Simulation summary

Q: What does r2SCAN+D4 give for La_Li⁰ (site 2 of 3) in monoclinic Li₃LaAt₆ [C2] (30-atom supercell, referenced to the pure elements) (remark: doubtful: it includes the strain energy of another functional's geometry)?
A: The defect formation energy is 0.6 eV.

Q: What does HISS give for the (100) face of tetragonal BaCuPS₄ [I4̄] (film thickness 16.9 Å)?
A: The electron affinity is 2.3 eV.

Q: What does HISS give for trigonal KNaPH [P3m1]?
A: The calculated smallest direct gap is 2.495 eV and the hole mass (harmonic mean over directions) is 0.986 m_e.

Task: estimate the r2SCAN result for Ga_Sn (9-fold site) in monoclinic Ca₃Ni₂Sn₄ [C2/m] (1 of 16 replaced).
Answer: substitution energy 0.0 eV

Task: estimate the r2SCAN result for V_Mo⁰ (site 4 of 7) in orthorhombic Ti₃Mo₁₃ [Amm2] (simulation box of 32 atoms).
Answer: density of states within about 0.4 eV of the Fermi level 0.736 states/eV per atom

Q: What does HSE12s give for the (100) face of tetragonal Ru₂NiCuAl₄ [I4mm] (film thickness 4.0 Å) (remark: doubtful: it includes the strain energy of another functional's geometry)?
A: The surface energy is 2.1 J/m2.

Task: estimate the PBEsol result for the (100) surface of ε-Ag3Sn [Pmmn] (9.6 Å film).
Answer: surface energy 0.8 J/m2

Q: What does rev-vdW-DF2 give for the (010) face of monoclinic Hf₃TaNb₂C₆ [C2/m] (film thickness 14.4 Å) (remark: doubtful: it includes the strain energy of another functional's geometry)?
A: The surface energy is 3.7 J/m2.

Task: estimate the r2SCAN+rVV10 result for the (110) face of orthorhombic Sr₂Ni₃ [Cmce] (film thickness 4.5 Å).
Answer: calculated band gap 0.0 eV

Q: What does GW (G0W0@HSE06) give for As_P in trigonal CaCo₂P₂ [P3₂21] (dopant: As, 16.7%) (remark: doubtful)?
A: The calculated widest gap near the Fermi level is 0.673 eV and the calculated gap between filled and empty levels is 0.673 eV.

Task: estimate the rVV10 result for Se_S (next to 3 Mo) in hexagonal WMo₃S₄Te₄ [P6̄m2] (1 of 16 replaced).
Answer: substitution energy 0.4 eV

Q: What does r2SCAN give for Ag_Ga⁰ in tetragonal Pt₂AgGa [P4/mmm] (simulation box of 32 atoms)?
A: The mean outward shift of the defect site's first shell of neighbours is 0.043 Å and the largest shift of a host atom is 0.107 Å.

Q: What does PBEsol give for the (101̄0) face of hexagonal ScZr₈ [P6/mmm] (film thickness 7.4 Å)?
A: The surface energy is 2.0 J/m2.

Q: What does SOGGA give for a neutral Pt vacancy (5-fold site) in La2Pt3InSi4 [P-4m2] (30-atom cell, from the pure elements) (remark: doubtful: it includes the strain energy of another functional's geometry)?
A: The defect formation energy is 2.8 eV.

Q: What does LDA give for a neutral Li interstitial in RbIrPoO6 [P312] (27-atom cell, from the pure elements) (remark: doubtful: it includes the strain energy of another functional's geometry)?
A: The defect formation energy is -2.4 eV.

Q: What does r2SCAN+SOC give for Sn_Bi in monoclinic Nb₅Bi [C2/m] (1 of 4 replaced)?
A: The density of states within about 0.4 eV of the Fermi level is 0.773 states/eV per atom.

Task: estimate the B3LYP result for H_O in scheelite-type YVO₄ (dopant: H, 6.25%).
Answer: calculated widest gap near the Fermi level 2.766 eV, calculated gap between filled and empty levels 2.766 eV, net spin moment of the cell 1 μB and largest spin moment on one atom 0.680 μB
Experiment gives undoped YVO4 (zircon, I41/amd) a band gap of 3.8 eV (single crystal, optical absorption and reflectance).

Task: estimate the PBEsol result for Al_Ge (site 1 of 9) in orthorhombic Ge₉Si₅ [Imm2] (1 of 18 replaced).
Answer: substitution energy 0.6 eV

Task: estimate the PBEsol+DMFT result for the (100) face of tetragonal Sc₂MoGa₅ [I4mm] (film thickness 12.3 Å).
Answer: calculated band gap 0.0 eV

Q: What does PBEsol give for Si substituting for N (site 2 of 2) in orthorhombic MgGeN2 [Pna21] (1 in 16)?
A: The substitution energy is 4.9 eV.

Task: estimate the r2SCAN result for Mn_V in hexagonal Ti₃VC₂ [P6₃/mmc] (1 of 8 replaced) (remark: doubtful).
Answer: lattice constant a 3.033 Å, lattice constant c 19.03 Å, mean distance from the doped site to its 12 nearest neighbours 2.973 Å and change in volume per atom 2.397 %

Task: estimate the PBEsol result for Te_P in monoclinic K₃InP₂ [C2/c] (1 of 8 replaced) (remark: doubtful: the moment doesn't fit the electron count, so bands are partly filled on this k-mesh).
Answer: net spin moment of the cell 0.554 μB and largest spin moment on one atom 0.035 μB

Task: estimate the r2SCAN result for the (11-20) surface of V3Cr4 [R3m] (4.0 Å film).
Answer: density of states within about 0.2 eV of the Fermi level 1.421 states/eV per atom

Q: What does r2SCAN give for monoclinic Ca₂PtLi [Cm]?
A: The density of states within about 0.4 eV of the Fermi level is 0.512 states/eV per atom.

Task: estimate the r2SCAN result for the (101̄0) face of hexagonal Mg₆MnGa₂ [P6̄2m] (film thickness 6.9 Å) (remark: not the ground state).
Answer: net moment 0.5 μB/atom

Task: estimate the AM05 result for TaW2CrN4 [P1].
Answer: density of states within about 0.4 eV of the Fermi level 0.416 states/eV per atom and largest spin moment on one atom 1.865 μB

Q: What does PBEsol give for Sn4BiAsP [P21/m]?
A: The energy of formation is 0.0 eV/atom.

Q: What does OFR2 give for Au_Pd in orthorhombic TaPd₂ [Immm] (1 of 18 replaced)?
A: The density of states within about 0.4 eV of the Fermi level is 0.577 states/eV per atom.

Q: What does HSE06 give for the (001) face of monoclinic Mg₂BN₂Br [C2/c] (film thickness 12.2 Å)?
A: The ionization energy is 6.6 eV.

Task: estimate the HSE06 result for the (112̄0) face of rhombohedral KErTe₂ [R3̄m] (film thickness 4.4 Å).
Answer: electron affinity 2.7 eV

Task: estimate the GAM result for the (100) face of monoclinic Ag₂Ga₂SSe₃ [C2] (film thickness 10.9 Å).
Answer: calculated band gap 1.4 eV

Q: What does r2SCAN+D3(BJ) give for Hf4ZrS8Te2 [P3m1]?
A: The lattice constant a is 3.691 Å and the lattice constant c is 30.48 Å.